First-principles data

## eta2-AlCu (C2/m), initial structure: P1̄
DFT (PBE) results
volume: 14.1 Å³ per atom
lab value: volume 14.03 Å³/atom (diffraction)